Computed values

formula & space group & system & method & remark & result & expt. \\
\hline
Al5 Ni2 Ta1 & I4/mmm, tetragonal & at 6 gigapascals & GGA-PBEsol & - & volume 13.2 Å³ per atom & - \\
B1 Co3 O7 Sb1 & Cm, monoclinic & - & PBE+U & - & volume 12.1 Å³ per atom & - \\
eta-manganese(II) nitride & - & FM state & HSE & - & largest spin moment on one atom 3.863 μB & Mn3N2 (I4/mmm): ordered moment 3.4 μB (for Mn, 11 K, neutron powder diffraction) \\
As1 Ga1 H1 Na1 & P6$_{3}$mc, hexagonal & - & GGA-PBEsol & - & mean electron mass 0.08 electron masses & - \\
CoPtPd2 & Pmm2 & - & r²SCAN & - & lowest optical phonon at the zone centre (negative if imaginary) 86.78 cm⁻¹ & - \\
distorted 1T-niobium ditelluride & - & ε$_{biax}$ = +4.5% in the (010) plane & GGA-PBEsol & - & volume 26.9 Å³ per atom & unstrained NbTe2 (C2/m): volume 26.20 Å³/atom (diffraction) \\
Hg1 S4 Te1 Zn4 & Cm, monoclinic & - & MACE-MPA-0 (machine-learned potential) & - & lowest optical phonon at the zone centre (negative if imaginary) 33.61 cm⁻¹ & - \\
Ge3 V5 & P6$_{3}$/mcm, hexagonal & ε$_{biax}$ = -1.5% in the (0001) plane & r²SCAN & doubtful & net moment 0.27 μB per atom & - \\
Al1 Cd7 & Fm$\bar{3}$m, cubic & - & GGA-PBEsol & - & bulk modulus 62 GPa & - \\
Cu1 Ir4 Ni3 & Pmm2, orthorhombic & - & BLYP & - & density of states within about 0.4 eV of the Fermi level 1.299 states/eV per atom & - \\
Sc5Co4Sn & P4/mmm & - & optPBE-vdW & - & volume 16.8 Å³ per atom & - \\
Cd3 Se1 Te4 Zn2 & Cm, monoclinic & - & revM06 & - & computed smallest direct gap 2.882 eV & - \\
Hf2ZrSiS8 & P-42m & - & r²SCAN & - & median energy of the optical transitions 4.574 eV & - \\
P2 Te3 & C2/m, monoclinic & - & DFT-LDA & - & lowest optical phonon at the zone centre (negative if imaginary) 70.86 cm⁻¹ & - \\
Cr1 Ti7 & I4/mmm, tetragonal & - & HSE & - & volume 16.3 Å³ per atom & - \\
corundum-type titanium(III) oxide & R$\bar{3}$c, rhombohedral & - & SOGGA11 & - & density of states within about 0.2 eV of the Fermi level 0.556 states/eV per atom & - \\